{"compound": "LiMgVO4", "space_group": "Cmcm", "method": "r2SCAN", "calculated band gap [eV]": 3.80, "measured": "band gap 3.43 eV (powder, UV-Vis diffuse reflectance)"}
{"compound": "monoclinic CaLaMgTaO6", "space_group": "Pc", "system": "(001) face", "method": "r2SCAN", "surface energy [J/m²]": 1.44}
{"compound": "geversite (PtSb2)", "method": "r2SCAN+rVV10", "shear modulus [GPa]": 72.6, "Young's modulus [GPa]": 182}
{"compound": "orthorhombic Mn5Al", "space_group": "Cmmm", "system": "(130) face", "method": "r2SCAN", "surface energy [J/m²]": 1.91}
{"compound": "hexagonal Co7Zn", "space_group": "P-6m2", "method": "r2SCAN", "volume [Å³ per atom]": 10.9}
{"compound": "CaCd2P2", "space_group": "P-3m1", "method": "AFQMC on the volume (against r2SCAN+rVV10)", "correction by AFQMC to the volume [%]": -0.2}
{"compound": "orthorhombic Ti4Tc3Pt", "space_group": "Pmmm", "method": "r2SCAN", "volume [Å³ per atom]": 14.9}
{"compound": "chalcopyrite BeSiAs2", "space_group": "I-42d", "method": "HSE06", "calculated least direct gap [eV]": 1.66}
{"compound": "hexagonal LuPdGe", "space_group": "P-62m", "method": "r2SCAN", "density [g/cm³]": 10.70, "energy above competing phases [meV/atom]": 16, "cohesive energy [eV/atom]": 5.08, "states at Fermi level [per eV per atom]": 0.51}
{"compound": "cubic Pd3Bi2S2", "space_group": "I2_13", "method": "r2SCAN", "density [g/cm³]": 9.02, "energy above competing phases [meV/atom]": -2, "cohesive energy [eV/atom]": 3.64, "states at Fermi level [per eV per atom]": 0.22}
{"compound": "perovskite CaMoO3", "method": "r2SCAN", "calculated band gap [eV]": 0.00}
{"compound": "cubic Li3RhAl4", "space_group": "Im-3m", "system": "(100) face", "method": "r2SCAN", "surface energy [J/m²]": 0.95}
{"compound": "tetragonal ZrCo2Si2", "space_group": "I4/mmm", "method": "revTPSS", "energy of formation [eV per atom]": -0.89}
{"compound": "triclinic Ni2Pd13", "space_group": "P-1", "method": "r2SCAN", "energy of formation [eV per atom]": 0.00}
{"compound": "rhombohedral Ba3CrO6", "space_group": "R-3", "method": "r2SCAN", "net moment [μB per atom]": 0.00}
{"compound": "rhombohedral MgZrO3", "space_group": "R-3", "system": "(0001) face", "method": "r2SCAN", "ionization potential [eV]": 6.12}